At the r²SCAN level, IrRuSi2 (space group Pmn21) shows a V/N of 13.6 Å³/atom. Measurements on Ti3Pt5 (Ibam) find a volume of 15.21 Å³/atom (diffraction). According to SevenNet-l3i5 (machine-learned potential), Ti3Pt5 (space group P4/mmm) has a V/N of 15.9 Å³/atom.